crystal	space group	case	functional	remark	volume [Å³/atom]	experiment
TaNb2N3	Amm2, no. 38	-1% uniaxial strain along [100]	MACE-MPA-0 (machine-learned potential)	-	11	-
Gd2GaAlO6	Cm	-	MACE-MPA-0 (machine-learned potential)	-	14	-
Ba2BiTaO6	I4/m, no. 87	-1.2% uniaxial strain along [001]	LDA	-	15	-
Li2Mn3GaO8	R-3m	at 16 GPa	r2SCAN	-	9	-
Ru3IrCo3	P3m1	-3% uniaxial strain along [0001]	PET-OMat-S (machine-learned potential)	-	13	-
CoNiTe2	P-3m1, no. 164	-	r2SCAN	-	18	-
AuCu2Sn3	P-3m1, no. 164	-	PBEsol	-	20	-
Mn4Te3Se	Pm-3m, no. 221	-	LDA	not the ground state	20	-
Ir2Cu3Al3	P-6m2, no. 187	at 4 GPa	PBE	-	14	-
Sc2ZnGeO6	P-6m2, no. 187	-	MACE-MPA-0 (machine-learned potential)	-	12	-
Zr4TiN5	C2/m, no. 12	+3% biaxial strain in the (001) plane	PET-OMat-S (machine-learned potential)	-	12	-
MgGeO3	C2/m	-	PBE	-	11	MgGeO3 (C2/c): volume 10.88 Å³/atom (293 K, diffraction)
CdZn3O4	Cm, no. 8	+2% uniaxial strain along [100]	PBE	-	14	-
TiPdSi2	Pmmm, no. 47	-	PET-OMat-S (machine-learned potential)	-	14	-
Hf2N2O	Cc, no. 9	-	PBEsol	-	12	-
MnFe2	C2/m, no. 12	-0.75% uniaxial strain along [100]	PBEsol	doubtful	10	-